{"compound": "cubic ZrO2", "space_group": "Fm-3m", "method": "PBE0", "calculated band gap [eV]": 5.74, "lab value": "band gap 5.8 eV (cubic fluorite, indirect)"}
{"compound": "B2 CoAl", "space_group": "Pm-3m", "system": "+2.25% uniaxial strain along [001], other dimensions held", "method": "MEAM (force field)", "energy relative to the unstrained cell [meV/atom]": 4.574, "uniaxial stress, positive in tension [GPa]": 5.356}
{"compound": "monoclinic Sr2MgB2O6", "space_group": "C2/m", "system": "-0.75% (010) biaxial strain", "method": "PBE", "lattice constant a [Å]": 9.057, "lattice constant b [Å]": 5.207, "lattice constant c [Å]": 6.149, "density [g/cm³]": 4.143, "mean distance to the nearest neighbour [Å]": 1.670, "shortest distance from O to its first shell of neighbours [Å]": 1.380, "lab value": "Sr2MgB2O6 (C2/m): a = 9.046, b = 5.158, c = 6.103 Å (single crystal, 113 K, single-crystal X-ray diffraction, on the paper's own axes)"}
{"compound": "A15 Cr3Si", "system": "[110]–[001] shear strain: +2.25%", "method": "PBEsol", "density of states within about 0.2 eV of the Fermi level [states/eV per atom]": 0.683, "energy relative to the unstrained cell [meV/atom]": 2.754, "shear stress [GPa]": 3.505}
{"compound": "cubic perovskite BaZrO3", "system": "-0.8% (110) biaxial strain", "method": "rigid-ion Morse (force field)", "volume [Å³/atom]": 14.6, "lab value": "unstrained BaZrO3 (Pm-3m): volume 14.73 Å³/atom (diffraction)"}
{"compound": "rhombohedral ZnSnO3", "space_group": "R3m", "system": "-1.2% (0001) biaxial strain", "method": "rev-vdW-DF2", "energy relative to the unstrained cell [meV/atom]": 1.587, "mean in-plane stress, positive in tension [GPa]": -1.492}
{"compound": "orthorhombic BaPbZr2O6", "space_group": "Pmm2", "system": "-3% (001) biaxial strain", "method": "LDA", "remark": "doubtful", "hole mass (harmonic mean over directions) [m_e]": 0.887}
{"compound": "MnP-type NiGe", "system": "-0.8% (010) biaxial strain", "method": "PBE", "longest distance from Ni to its first shell of neighbours [Å]": 2.821, "strain normal to the (010) plane [%]": 0.925}
{"compound": "hexagonal SiGeO4", "space_group": "P63mc", "method": "PBE0@PBE", "calculated band gap [eV]": 6.72}
{"compound": "Bi3SbTe6", "space_group": "Pm", "system": "+3% biaxial strain in the (001) plane", "method": "PBE+D3(BJ)", "longest distance from Bi to its first shell of neighbours [Å]": 3.269, "strain normal to the (001) plane [%]": -3.375}
{"compound": "AlB2-type ScB2", "space_group": "P6/mmm", "system": "+2% uniaxial strain along [11-20], other dimensions held", "method": "SevenNet-l3i5 (machine-learned potential)", "lowest optical phonon at the zone centre (negative if imaginary) [cm⁻¹]": 341.5}
{"compound": "hexagonal TiN", "space_group": "P63/mmc", "system": "uniaxial strain ε = +1% along [11-20]", "method": "PBEsol", "volume [Å³/atom]": 9.7, "lab value": "unstrained TiN (Fm-3m): volume 9.49 Å³/atom (diffraction)"}
{"compound": "tetragonal KZn4As3", "space_group": "P4/mmm", "method": "PET-OMAD-S (machine-learned potential)", "elastic constant C44 [GPa]": 10.95, "Poisson's ratio (Hill average)": 0.299, "longitudinal speed of sound in a polycrystal [km/s]": 3.358, "transverse speed of sound in a polycrystal [km/s]": 1.799, "elastic Debye temperature [K]": 216.4}
{"compound": "trigonal HfGeCSi", "space_group": "P3m1", "method": "rev-vdW-DF2", "remark": "doubtful: it includes the strain energy of another functional's geometry", "formation energy [eV/atom]": -0.11}
{"compound": "rhombohedral GaAlAsSb", "space_group": "R3m", "system": "[0001]–[1-100] shear strain: +6.75%", "method": "PBEsol", "lowest optical phonon at the zone centre (negative if imaginary) [cm⁻¹]": 48.43}
{"compound": "tetragonal CuGa", "space_group": "P4/mmm", "method": "PBE", "density [g/cm³]": 7.829, "mean distance to the nearest neighbour [Å]": 2.698, "lattice constant a [Å]": 2.747, "lattice constant c [Å]": 3.746, "mean distance from the Ga site to its 12 nearest neighbours [Å]": 2.715}